1. vacancy-ordered double perovskite Cs2MoCl6 in Fm-3m: MACE-MPA-0 (machine-learned potential) volume 35 Å³/atom [expt.: volume = 29.58 Å³/atom (293 K, diffraction)]
2. zinc-blende HgSe in F-43m, -0.75% biaxial strain in the (001) plane: PBEsol strain energy per atom 0.368 meV atom⁻¹, average of the two in-plane principal stresses (tension taken as positive) -0.277 GPa
3. H3TeCCl3 in P21/c, -2% uniaxial strain along [010]: PET-MAD-S 1.6+D3(BJ) (machine-learned potential) volume 19 Å³/atom [expt.: unstrained H3TeCCl3 (P21/c): volume = 18.84 Å³/atom (diffraction)]
4. tetragonal Fe2PBr in #99, ↑↓↑↓ spin stacking of (110) planes: PBE+D3(BJ) volume 18 Å³/atom
5. hexagonal ordered GaTe0.5Se0.5 in #187, P = 1 GPa: PET-OMat-S+D3(BJ) (machine-learned potential) volume 26 Å³/atom
6. tetragonal YScN2 in #123, ε_[100] = -1.5%, uniaxial: PBE strain energy per atom 3.055 meV atom⁻¹, σ_uniaxial (tensile > 0) -4.944 GPa
7. orthorhombic Bi2FeAlO6 in #25: rev-vdW-DF2 (remark: not the ground state) lattice parameter a 3.688 Å, length of lattice vector b 7.364 Å, length of lattice vector c 4.707 Å, mass per unit volume 7.752 g cm⁻³, average nearest-neighbor distance ⟨d_NN⟩ 1.947 Å, shortest Bi nearest-neighbour distance 2.310 Å
8. hexagonal GeS in #186: LDA calculated direct band gap 1.312 eV [expt.: GeS (Pnma): smallest direct gap = 1.59 eV (single crystal, 295 K, photoreflectance)]
9. cubic LiCaAgAl in #216, P = 7.5 GPa: PBEsol volume 17 Å³/atom
10. Zr3Si3N8 in Pm: PBE (remark: doubtful) m_h* (harmonic average over directions) 1.740 mₑ
11. orthorhombic Cs2Pd2PtS4 in #69: r2SCAN (remark: doubtful) m_h* (harmonic average over directions) 3.712 mₑ
12. β-MoGe2, -1% isotropic strain within the (001) plane: PBEsol lowest ω_opt(Γ) (< 0 if imaginary) 200.8 cm-1